| Compound | Symmetry | System | Functional | Atomic volume [Å³ per atom] | observed |
|---|---|---|---|---|---|
| monoclinic LiBi₃Si₂O₉ | P2₁/c, no. 14 | - | r²SCAN | 14.7 | - |
| monoclinic copper palladium telluride CuPdTe₄ | P2/m, no. 10 | - | r2SCAN+rVV10 | 24.2 | - |
| tetragonal intermetallic CsNa₆Au₂ | P4/mmm, no. 123 | - | r2SCAN+rVV10 | 32.7 | - |
| orthorhombic rubidium metatitanate (Rb₂TiO₃) | Cmcm, no. 63 | spin-paired calculation | r2SCAN+rVV10 | 17.1 | - |
| monoclinic barium copper telluride BaCuTe₂ | P2₁/c, no. 14 | - | r2SCANh | 30.5 | - |
| tetragonal calcium nickel germanide CaNi₂Ge₂ | I4/mmm, no. 139 | - | r²SCAN | 16.4 | - |
| trigonal Cd₅Te₄Se | P3m1, no. 156 | - | r2SCANh | 33.8 | - |
| hexagonal intermetallic EuAg₄Ga | P6̄m2, no. 187 | - | r²SCAN | 20.8 | - |
| tetragonal intermetallic SrNi₂Ga₂ | I4/mmm, no. 139 | - | r²SCAN | 18.2 | - |
| A-site-ordered perovskite TmCu₃Mn₄O₁₂ | - | - | r²SCAN | 9.4 | - |
| cubic uranium cobalt boride U₂Co₂₁B₆ | Fm3̄m, no. 225 | - | r²SCAN | 10.1 | volume 10.19 Å³/atom (diffraction) |
| cubic intermetallic Y₃₁RuAg₃₂ | Im3̄m, no. 229 | - | r²SCAN | 23.5 | - |
| cubic palladium copper telluride Pd₆CuTe | Fm3̄m, no. 225 | - | r²SCAN | 15.4 | - |
| orthorhombic MgFe₂O(AsO₄)₂ | Pnma, no. 62 | - | r2SCAN+U | 12.4 | - |
| Ag4CuBr5 | R3m | - | r2SCAN+rVV10 | 27.6 | - |
| anti-bixbyite magnesium phosphide | - | spin-paired calculation | r²SCAN | 21.6 | Mg3P2 (Ia-3): volume 21.65 Å³/atom (diffraction) |